{"compound": "AlCd4Hf5", "space_group": "P4/mmm", "system": "under biaxial strain of +1.5% in the (001) plane", "method": "HSE06", "computed band-gap energy [eV]": 0.0}
{"compound": "Fe9Ge", "space_group": "C2/m", "method": "MS0", "electronic density of states near the Fermi level (within about 0.2 eV) [states/eV per atom]": 0.620, "spin polarization near EF [%]": 7.13, "highest spin magnetic moment among all atomic sites [μB]": 2.386}
{"compound": "Ca2RhAlO6", "space_group": "C2/m", "method": "r2SCAN", "average volume per atom [Å³ per atom]": 11}
{"compound": "Bi2GeO5", "space_group": "Cmc21", "measured": "volume = 14.46 Å³/atom (diffraction)", "method": "MACE-MPA-0 (machine-learned potential)", "average volume per atom [Å³ per atom]": 15}
{"compound": "NbTaSe", "space_group": "I4mm", "method": "PET-MAD-S 1.6 (machine-learned potential)", "remark": "doubtful: it includes the strain energy of another functional's geometry", "energy per atom referenced to the P4mm-ordered phase with 54% unlike pairs [meV per atom]": -10.95}
{"compound": "CdTaNO2", "space_group": "P4mm", "method": "HISS+SOC", "computed band-gap energy [eV]": 2.3}
{"compound": "ordered SnSi2.5Ge0.5C3", "space_group": "R3m", "system": "at 5 GPa", "method": "SevenNet-0 (machine-learned potential)", "average volume per atom [Å³ per atom]": 13}
{"compound": "CsGaTe2", "space_group": "Ama2", "system": "+0.75% shear strain between [100] and [001]", "method": "PET-MAD-S 1.6 (machine-learned potential)", "E_strained − E_unstrained [meV per atom]": 0.027, "tangential stress [GPa]": 0.021}
{"compound": "AlAgMo2O8", "space_group": "P-3m1", "method": "r2SCAN+rVV10", "computed minimum direct energy gap [eV]": 3.332}
{"compound": "MnRu2", "space_group": "P-3m1", "method": "LDA", "remark": "not the ground state; doubtful", "average volume per atom [Å³ per atom]": 13}
{"compound": "cubic CdRbF3", "space_group": "Pm-3m", "method": "LDA", "electron effective mass [m0]": 0.42}
{"compound": "V3CrP4", "space_group": "Pm", "method": "PET-OMat-S (machine-learned potential)", "B0 [GPa]": 167}
{"compound": "AgTi2", "space_group": "I4/mmm", "measured": "a = 2.96, c = 11.85 Å (MoSi2 type (C11b), converted to the accepted unit cell)", "method": "r2SCAN", "a-axis length [Å]": 2.942, "cell length c [Å]": 11.84, "ρ [g/cc]": 6.598, "average distance from each atom to its closest neighbor [Å]": 2.830, "min. Ag–1NN distance [Å]": 2.907, "largest Ag–ligand distance in the first coordination shell [Å]": 2.942}
{"compound": "Nb2Mg3O8", "space_group": "C2/m", "system": "uniaxially strained by -2% along [100]", "method": "r2SCAN", "median energy of optical excitations [eV]": 8.747, "E_strained − E_unstrained [meV per atom]": 2.363, "uniaxial stress (tension positive) [GPa]": -2.995}
{"compound": "KLaCl4", "space_group": "P4/mmm", "system": "on the lattice of KLaBr4", "method": "PET-MAD-S 1.6 (machine-learned potential)", "B0 [GPa]": 13}
{"compound": "InCa2", "space_group": "Cmc21", "method": "r2SCAN", "ρ [g/cc]": 3.259, "average distance from each atom to its closest neighbor [Å]": 3.275, "a-axis length [Å]": 3.973, "b [Å]": 11.14, "cell length c [Å]": 8.976, "closest interatomic contact involving indium [Å]": 3.268}
{"compound": "TlCoCl3", "space_group": "P63/mmc", "system": "spins up-down-up-down", "method": "PBEsol", "average distance from each atom to its closest neighbor [Å]": 2.576}
{"compound": "RePt3S8", "space_group": "C2/m", "method": "r2SCAN+rVV10", "average volume per atom [Å³ per atom]": 19}
{"compound": "Li2ZnSi", "space_group": "F-43m", "method": "mTASK", "electron effective mass [m0]": 0.45}
{"compound": "AuAs3O8", "space_group": "C2/m", "method": "MGGAC", "electron effective mass [m0]": 0.61}
{"compound": "Sb2SO5", "space_group": "Cm", "system": "at 5 GPa", "method": "CAM-B3LYP", "computed minimum direct energy gap [eV]": 7.124}
{"compound": "Y2CoMnCSi2", "space_group": "Cm", "system": "-3% uniaxial strain along [001]", "method": "r2SCAN", "a-axis length [Å]": 10.56, "b [Å]": 3.948, "cell length c [Å]": 6.548, "ρ [g/cc]": 5.616, "average distance from each atom to its closest neighbor [Å]": 2.140, "min. Co–1NN distance [Å]": 1.826}
{"compound": "GaAgSe2", "space_group": "P42/m", "system": "using the AuGaSe2 cell parameters", "measured": "unstrained GaAgSe2 (chalcopyrite, I-42d): band gap = 1.85 eV", "method": "HSE06", "computed minimum direct energy gap [eV]": 3.669, "median energy of optical excitations [eV]": 6.727}
{"compound": "CdNi5As", "space_group": "P4/mmm", "method": "PET-OMat-S (machine-learned potential)", "lowest optical-branch frequency at the BZ center (negative for an imaginary mode) [cm-1]": 91.85}
{"compound": "InSbSSe2", "space_group": "P3m1", "system": "+0.5% uniaxial strain along [11-20]", "method": "r2SCAN+D3(BJ)", "average volume per atom [Å³ per atom]": 25}
{"compound": "Mo3Zr", "space_group": "Immm", "method": "r2SCAN", "ρ [g/cc]": 9.272, "average distance from each atom to its closest neighbor [Å]": 2.747, "a-axis length [Å]": 3.235, "b [Å]": 4.581, "cell length c [Å]": 9.162, "Zr-site bond length averaged over the 14 nearest neighbours [Å]": 2.993}
{"compound": "Ni4Pd4Fe", "space_group": "C2/m", "system": "under biaxial strain of +1% in the (100) plane", "method": "PBEsol", "electronic density of states near the Fermi level (within about 0.2 eV) [states/eV per atom]": 1.158, "spin polarization near EF [%]": -72.47, "highest spin magnetic moment among all atomic sites [μB]": 3.142, "E_strained − E_unstrained [meV per atom]": 2.976, "direction-averaged in-plane stress σip (positive for tension) [GPa]": 3.627}
{"compound": "ordered Na0.5Li0.5NbTe2", "space_group": "P-3m1", "method": "PBEsol", "ΔHf [eV atom⁻¹]": -0.7}
{"compound": "ordered MnSe0.75S0.25", "space_group": "P-43m", "method": "HSE06", "remark": "not the ground state; doubtful: it includes the strain energy of another functional's geometry", "ΔHf [eV atom⁻¹]": -1.0}
{"compound": "MoF6", "space_group": "Im-3m", "system": "at 6 GPa", "measured": "MoF6 (Pnma) at ambient pressure: volume = 14.84 Å³/atom (diffraction)", "method": "r2SCAN+D3(BJ)", "average volume per atom [Å³ per atom]": 15}
{"compound": "ZnCd5SSe5", "space_group": "P3m1", "system": "under biaxial strain of -3% in the (0001) plane", "method": "r2SCAN", "electron effective mass [m0]": 0.11}
{"compound": "Ba2ZnO3", "space_group": "Immm", "system": "+2% uniaxial strain along [100]", "method": "HSE06", "a-axis length [Å]": 3.798, "b [Å]": 4.240, "cell length c [Å]": 13.20, "ρ [g/cc]": 6.064, "average distance from each atom to its closest neighbor [Å]": 2.235, "largest Ba–ligand distance in the first coordination shell [Å]": 2.846}